rev-vdW-DF2 predicts that WMoSe4 in P-3m1 (+1.5% biaxial strain in the (0001) plane) has a lattice constant a of 3.352 Å, a lattice constant c of 25.93 Å, a density of 7.839 g/cm³, a mean distance to the nearest neighbour of 2.553 Å, a shortest distance from Se to its first shell of neighbours of 2.550 Å and a longest distance from Se to its first shell of neighbours of 2.556 Å.

GGA-PBEsol predicts that AlV in P-6m2 (+0.75% biaxial strain in the (0001) plane) has a lattice constant a of 2.751 Å, a lattice constant c of 4.363 Å, a density of 4.525 g/cm³, a mean distance to the nearest neighbour of 2.698 Å, a shortest distance from Al to its first shell of neighbours of 2.698 Å and a longest distance from Al to its first shell of neighbours of 2.751 Å.

GGA-PBE predicts that cubic K2SiF6 in Fm-3m (+1.6% uniaxial strain along [001]) has an energy relative to the unstrained cell of 0.104 meV/atom and a uniaxial stress, positive in tension of 0.374 GPa.

GGA-PBE gives tantalum carbide in P6̄2m, #189 (at the lattice parameters of TaN) a mean distance to the nearest neighbour of 2.133 Å and a mean distance from the C site to its 5 nearest neighbours of 2.152 Å.

SCAN predicts that NbGaSe₂Te₂ in P6̄m2, #187 has a density of states within about 0.2 eV of the Fermi level of 1.092 states/eV per atom.

GGA-PBE gives ZnAg in P4/mmm, #123 (sheared by +4.5% between the [110] and [001] axes) a density of states within about 0.2 eV of the Fermi level of 0.252 states/eV per atom, a mean Fermi velocity of 14.09 10⁵ m/s, an energy relative to the unstrained cell of 5.433 meV/atom and a shear stress of 2.439 GPa.

HSE06@PBE gives zinc-blende cadmium telluride a theoretical band gap of 1.26 eV. Experiment gives it a band gap of 1.4 eV (p-type electrode).

optB88-vdW gives zinc silicon nitride in R3m, #160 a volume of 10.8 Å³ per atom.

PBE+D3 predicts that In₂NSb in P4̄m2, #115 has a formation energy of 0.20 eV per atom.

PW91 gives Na₃Cl₂Br in P6̄m2, #187 a mean electron effective mass of 0.38 electron masses.

GGA-PBEsol gives GaIn₂SbAs₂ in P3m1, #156 a density of states within about 0.2 eV of the Fermi level of 0.072 states/eV per atom.

LDA gives Ni₇Fe₃Mn₂ in Fmmm, #69 (-0.5% (001) biaxial strain) a net magnetic moment of 1.37 μB per atom.

GGA-PBEsol gives Sn₂GeAs₄ in P2₁/m, #11 a volume of 29.6 Å³ per atom.

GGA-PBEsol gives cesium sodium yttrium chloride in Fm3̄m, #225 (at 0.5 GPa) (remark: doubtful) a hole mass (harmonic mean over directions) of 1.691 m_e.

GW (G₀W₀@PBE) predicts that scandium tantalate in P4̄m2, #115 has a theoretical band gap of 3.95 eV.

GGA-PBE gives Co₄IrNb₃B₂ in P4/mbm, #127 a largest spin moment on one atom of 0.000 μB.

r²SCAN gives SnPbSTe in Pmm2, #25 (+0.5% (001) biaxial strain) a volume of 31.4 Å³ per atom.

GFN1-xTB (tight binding) predicts that CSi₉ in I4̄, #82 (remark: doubtful) has a mean electron effective mass of 0.42 electron masses.

MACE-MPA-0 (machine-learned potential) gives CuPtTi₂ in P4mm, #99 an elastic constant C44 of 92.33 GPa and a Poisson's ratio (Hill average) of 0.321.

GGA-PBE predicts that GaBiO₃ in C2/m, #12 has a density of 7.838 g/cm³, a mean distance to the nearest neighbour of 2.052 Å, a lattice constant a of 12.40 Å, a lattice constant b of 3.239 Å, a lattice constant c of 7.172 Å and a β of the conventional cell of 105.9 °.

BLYP predicts that Ge₂Ga₂Te₅ in P3̄m1, #164 (+2.4% (0001) biaxial strain) (remark: doubtful: the k-mesh, or the interpolation on it, may be too coarse) has a density of states within about 0.2 eV of the Fermi level of 0.351 states/eV per atom.

revPBE predicts that TiSiC₂ in P3m1, #156 has a hole mass (harmonic mean over directions) of 0.690 m_e.

WC predicts that Zn₃Hg₃S₅Se in P3m1, #156 (-2% (0001) biaxial strain) has an energy relative to the unstrained cell of 5.525 meV/atom and a mean in-plane stress, positive in tension of -1.973 GPa.

MACE-MPA-0 (machine-learned potential) gives calcite-type gallium borate in R3̄c, #167 (+2% (0001) biaxial strain) a volume of 9.2 Å³ per atom. When unstrained GaBO3 (R-3c) is measured, the volume is 8.53 Å³/atom (100 K, diffraction).